Simulation summary

## tin platinum selenide Sn3PtSe8 in C2/m
LDA results
computed band gap: 0.3 eV

## BaCaMg4P4 in P2/m, +1% biaxial strain in the (100) plane
r²SCAN results
hole mass (harmonic mean over directions): 0.380 m_e
energy relative to the unstrained cell: 1.824 meV/atom
mean in-plane stress, positive in tension: 1.275 GPa

## SiC in Amm2
PBEsol results
lattice constant a: 3.087 Å
lattice constant b: 6.287 Å
lattice constant c: 8.968 Å
density: 3.061 g/cm³
mean distance to the nearest neighbour: 1.792 Å
shortest distance from C to its first shell of neighbours: 1.639 Å
experiment: SiC (α (mainly 6H), P63mc): density = 3216 kg/m³ (ceramic, hot-pressed, Al-based sintering aid)

## SbFeO3 in R3c, biaxial ε_∥ = +1%, (0001) plane
PBEsol results
lattice constant a: 5.615 Å
lattice constant c: 13.80 Å
density: 5.964 g/cm³
mean distance to the nearest neighbour: 1.955 Å
shortest distance from Fe to its first shell of neighbours: 1.924 Å
longest distance from Fe to its first shell of neighbours: 2.158 Å

## SnGe2O6 in C222
LDA results
remark: doubtful
hole mass (harmonic mean over directions): 3.590 m_e

## tungsten selenide WSe2, freestanding sheet
HSE06 results
electron affinity: 3.5 eV

## MoReS2Te2, freestanding sheet
LDA results
density of states within about 0.2 eV of the Fermi level: 0.483 states/eV per atom

## hafnium tungsten nitride HfWN2 in P-6m2
PBEsol results
lowest optical phonon at the zone centre (negative if imaginary): 98.84 cm⁻¹

## tungsten molybdenum nitride WMo5N6 in P-3m1
PBEsol results
density of states within about 0.4 eV of the Fermi level: 0.481 states/eV per atom

## scandium indium gallium oxide ScIn2GaO6 in R3
PBEsol results
volume: 12 Å³/atom

## gamma-ZrH
SevenNet-l3i5 (machine-learned potential) results
energy of formation: -0.4 eV/atom

## willemite-II Si3N4, biaxial ε_∥ = -0.5%, (111) plane
SevenNet-0 (machine-learned potential) results
energy relative to the unstrained cell: 0.902 meV/atom
mean in-plane stress, positive in tension: -3.000 GPa

## Hf3SnS3Se5 in P3m1
PBE+D3(BJ) results
hole mass (harmonic mean over directions): 0.673 m_e

## ordered Sc0.75Al0.25N in I4/mmm
HSE06 results
computed band gap: 1.4 eV

## D023 ZrAl3 in I4/mmm
TPSS results
volume: 17 Å³/atom
experiment: volume = 17.34 Å³/atom (diffraction)

## ordered In0.75Al0.25P0.5As0.5 in Cm, biaxial ε_∥ = -1%, (001) plane
PW91 results
computed band gap: 0.6 eV

## Sn3S2Se4 in P3m1, ε_[1-100] = +1.5%, uniaxial
r²SCAN+D3(BJ) results
lattice constant a: 3.810 Å
lattice constant c: 18.29 Å
density: 5.364 g/cm³
mean distance to the nearest neighbour: 2.654 Å
shortest distance from Sn to its first shell of neighbours: 2.604 Å
longest distance from Sn to its first shell of neighbours: 2.718 Å

## GeSi5 in P3m1, biaxial ε_∥ = +0.75%, (0001) plane
GFN1-xTB (tight binding) results
volume: 23 Å³/atom

## ruthenium vanadium niobium oxide RuV2NbO8 in C2/m
PET-OMat-S (machine-learned potential) results
lowest optical phonon at the zone centre (negative if imaginary): -187.4 cm⁻¹

## InMnH3 in R3m
HSEsol results
computed band gap: 0.0 eV

## niobium sulfide Nb2S5 in P2/m, at a pressure of 3 GPa
PET-MAD-S 1.6 (machine-learned potential) results
volume: 24 Å³/atom

## Cd6Se5Te in Cm, +2.25% biaxial strain in (010), no Poisson relaxation
PBE0@PBE results
computed smallest direct gap: 1.585 eV

## CsBr2F in P4/mmm
GW (G₀W₀@PBE) results
computed band gap: 4.2 eV

## NbSSe in R3m
r²SCAN results
density of states within about 0.2 eV of the Fermi level: 0.910 states/eV per atom
mean Fermi velocity: 2.236 10⁵ m/s

## manganese vanadium nitride MnVN2 in R-3m, ε_[11-20] = -1%, uniaxial
PBE results
density of states within about 0.2 eV of the Fermi level: 0.700 states/eV per atom
mean Fermi velocity: 3.545 10⁵ m/s
spin polarisation near the Fermi level: 9.30 %
largest spin moment on one atom: 2.612 μB
energy relative to the unstrained cell: 1.078 meV/atom
uniaxial stress, positive in tension: -3.704 GPa

## yttrium aluminum oxide YAl3O6 in C2/m, -3.6% biaxial strain in (001), no Poisson relaxation
GLLB-SC results
computed smallest direct gap: 8.821 eV

## ordered Sn0.25Si0.75 in P-3m1, in the unit cell of GeSi3
PBE results
mean distance to the nearest neighbour: 2.339 Å
mean distance from the Sn site to its 4 nearest neighbours: 2.472 Å

## Ru-Co-Al compound RuCoAl2 in P4/mmm, biaxial ε_∥ = -1.6%, (001) plane
SevenNet-l3i5 (machine-learned potential) results
lowest optical phonon at the zone centre (negative if imaginary): 141.8 cm⁻¹

## Tl2Zn3N2Te in P6/mmm
MACE-MPA-0 (machine-learned potential) results
lowest optical phonon at the zone centre (negative if imaginary): -238.2 cm⁻¹

## ZrReS3Te in P3m1
r²SCAN results
density of states within about 0.2 eV of the Fermi level: 0.798 states/eV per atom

## KH2PO3S in Cm, +3% biaxial strain in (100), no Poisson relaxation
PBEsol results
remark: without LO-TO splitting
top optical phonon: 2402 cm-1

## CdHgPF in P-6m2
PBE+D3(BJ) results
computed band gap: 0.0 eV